| Crystal | Symmetry | System | Functional | Remark | Result | experiment |
|---|---|---|---|---|---|---|
| TiZn₇ | Fm3̄m | - | DFT-r2SCAN | - | density of electronic states g(E) within roughly 0.2 eV on either side of the Fermi level 0.569 states/eV per atom | - |
| TiTe3 | P4/mmm | on the lattice of SnTe3 | DFT (LDA) | - | density of electronic states g(E) within roughly 0.2 eV on either side of the Fermi level 1.307 states/eV per atom; spin polarization around the Fermi energy 73.48 %; maximum site-projected spin moment 1.333 Bohr magnetons | - |
| HfNb₂Mo | Immm | cell parameters taken from TiNb₂Mo | r2SCAN+rVV10 | - | density of electronic states g(E) within roughly 0.2 eV on either side of the Fermi level 1.001 states/eV per atom; mean magnitude of the group velocity on the Fermi surface 4.575 10⁵ m/s | - |
| CoNi₂Pd₂Cu₃ | P4mm | - | DFT-r2SCAN | - | density of electronic states g(E) within roughly 0.2 eV on either side of the Fermi level 0.544 states/eV per atom; spin polarization around the Fermi energy -40.69 %; maximum site-projected spin moment 2.161 Bohr magnetons | - |
| Ta₇W | Cmmm | uniaxial strain ∥ [100]: -2% | DFT-PBEsol | - | density of electronic states g(E) within roughly 0.2 eV on either side of the Fermi level 1.155 states/eV per atom; strain energy E_s 3.673 meV atom⁻¹; uniaxial normal stress (compression negative) -3.472 GPa | - |
| LiSc₄Ir₂ | R3̄m | - | optB86b-vdW | - | density of electronic states g(E) within roughly 0.2 eV on either side of the Fermi level 0.901 states/eV per atom | - |
| L12 TiPd3 | Pm-3m | -1.2% biaxial strain in the (111) plane | TPSS | doubtful: the average over energy may be far from the value at the Fermi level itself, and can even change the other way | density of electronic states g(E) within roughly 0.2 eV on either side of the Fermi level 0.538 states/eV per atom; mean magnitude of the group velocity on the Fermi surface 2.149 10⁵ m/s | - |
| Cu4MnTe4 | I-42m | - | PBEsol+SOC | - | density of electronic states g(E) within roughly 0.2 eV on either side of the Fermi level 0.448 states/eV per atom; maximum site-projected spin moment 3.629 Bohr magnetons; largest single-atom μ_orb (magnitude) 0.051 Bohr magnetons | - |
| L12 Fe₃Ge | - | collinear up-up-down state | AM05 | - | density of electronic states g(E) within roughly 0.2 eV on either side of the Fermi level 1.762 states/eV per atom; mean magnitude of the group velocity on the Fermi surface 1.407 10⁵ m/s; spin polarization around the Fermi energy 1.75 %; maximum site-projected spin moment 1.843 Bohr magnetons; energy difference E − E(ferromagnetic start) 194.1 meV per Fe atom | Fe3Ge (Pm-3m): ordered moment 2.2 μB (for Fe, by magnetisation measurements) |
| Ga4SSe3Te2 | R3m | - | vdW-DF-cx | - | density of electronic states g(E) within roughly 0.2 eV on either side of the Fermi level 0.265 states/eV per atom | - |
| TiAgAl₃ | P3m1 | at 5 GPa | DFT-r2SCAN | - | density of electronic states g(E) within roughly 0.2 eV on either side of the Fermi level 0.562 states/eV per atom | - |
| Sc₄FePd | P4/mmm | - | DFT-r2SCAN | - | density of electronic states g(E) within roughly 0.2 eV on either side of the Fermi level 0.649 states/eV per atom | - |
| Y₄AuAsSe₂ | P2/m | uniaxial strain ∥ [010]: +1.6% | DFT-r2SCAN | - | density of electronic states g(E) within roughly 0.2 eV on either side of the Fermi level 0.552 states/eV per atom; strain energy E_s 1.663 meV atom⁻¹; uniaxial normal stress (compression negative) 1.380 GPa | - |
| LiZrNiIn | P4/nmm | - | DFT (LDA) | - | density of electronic states g(E) within roughly 0.2 eV on either side of the Fermi level 0.514 states/eV per atom | - |
| ScTiPd₆ | P4/mmm | biaxially strained by -2% in the (001) plane | TPSS | doubtful | density of electronic states g(E) within roughly 0.2 eV on either side of the Fermi level 0.429 states/eV per atom | - |
| Hf₂TaSe₆ | R3̄ | biaxially strained by -0.8% in the (0001) plane | HSE06+D3(BJ) | - | density of electronic states g(E) within roughly 0.2 eV on either side of the Fermi level 0.306 states/eV per atom | - |
| CuBeSe₂ | I4̄2d | uniaxial strain ∥ [110]: +0.5% | EV93 | - | density of electronic states g(E) within roughly 0.2 eV on either side of the Fermi level 0.701 states/eV per atom | - |
| BaPd2Sb2 | I4/mmm | +3.6% uniaxial strain along [100] | HSEsol | - | density of electronic states g(E) within roughly 0.2 eV on either side of the Fermi level 0.361 states/eV per atom | - |
| V₄W₄Sn | Imm2 | at 8 GPa | DFT-r2SCAN | - | density of electronic states g(E) within roughly 0.2 eV on either side of the Fermi level 0.906 states/eV per atom | - |
| LaGd2SnO | P4/mmm | - | WC | not the ground state | density of electronic states g(E) within roughly 0.2 eV on either side of the Fermi level 1.245 states/eV per atom; spin polarization around the Fermi energy -25.98 %; maximum site-projected spin moment 6.932 Bohr magnetons | - |
| VPtS₄ | P2/m | cell parameters taken from NbPtS₄ | rev-vdW-DF2 | - | density of electronic states g(E) within roughly 0.2 eV on either side of the Fermi level 0.440 states/eV per atom; spin polarization around the Fermi energy 84.27 %; maximum site-projected spin moment 1.098 Bohr magnetons | - |
| LaPdPb₂ | Cmcm | - | DFT-PBEsol | - | density of electronic states g(E) within roughly 0.2 eV on either side of the Fermi level 0.454 states/eV per atom | - |
| ZrSe2 | P4/nmm | - | DFT-PBEsol | - | density of electronic states g(E) within roughly 0.2 eV on either side of the Fermi level 0.125 states/eV per atom | - |
| Sc₄CoPd₂Zn | R3̄m | - | DFT-HSE06 | - | density of electronic states g(E) within roughly 0.2 eV on either side of the Fermi level 0.444 states/eV per atom; G_Hill 48.70 GPa; Young's modulus E in the Hill approximation 126.7 GPa; single-crystal elastic constant C11 170.7 GPa; single-crystal elastic constant C12 81.54 GPa; single-crystal elastic constant C13 73.53 GPa | - |
| NiCuPTe₂ | Cmc2₁ | - | mBEEF | - | density of electronic states g(E) within roughly 0.2 eV on either side of the Fermi level 0.432 states/eV per atom | - |
| WPt₂SSe₅ | P3m1 | - | r2SCAN+rVV10 | - | density of electronic states g(E) within roughly 0.2 eV on either side of the Fermi level 0.137 states/eV per atom | - |
| MnNiGe | P6₃/mmc | - | HISS | - | density of electronic states g(E) within roughly 0.2 eV on either side of the Fermi level 0.228 states/eV per atom; spin polarization around the Fermi energy 1.82 %; maximum site-projected spin moment 4.108 Bohr magnetons | - |
| Hf₂ZrVN₄ | Pmmm | at 6 GPa | DFT-r2SCAN | - | density of electronic states g(E) within roughly 0.2 eV on either side of the Fermi level 0.275 states/eV per atom; spin polarization around the Fermi energy -1.36 %; maximum site-projected spin moment 1.912 Bohr magnetons | - |
| Ni₂CuIn₅ | Imm2 | at 8 GPa | N12 | - | density of electronic states g(E) within roughly 0.2 eV on either side of the Fermi level 0.395 states/eV per atom | - |
| CrRh₄ | I4/m | - | DFT-r2SCAN | - | density of electronic states g(E) within roughly 0.2 eV on either side of the Fermi level 0.957 states/eV per atom; spin polarization around the Fermi energy 23.95 %; maximum site-projected spin moment 2.934 Bohr magnetons | - |
| manganese aluminum | P4/mmm | uniaxially strained by +3% along [110], zero transverse strain | DFT-PBEsol | - | density of electronic states g(E) within roughly 0.2 eV on either side of the Fermi level 0.555 states/eV per atom; mean magnitude of the group velocity on the Fermi surface 4.472 10⁵ m/s; spin polarization around the Fermi energy -41.79 %; maximum site-projected spin moment 2.308 Bohr magnetons; strain energy E_s 7.933 meV atom⁻¹; uniaxial normal stress (compression negative) 6.901 GPa | unstrained MnAl (τ, P4/mmm): ordered moment 1.94 μB (for Mn) |
| Ni2CuSn4 | R-3m | - | DFT-PBEsol | - | density of electronic states g(E) within roughly 0.2 eV on either side of the Fermi level 0.352 states/eV per atom | - |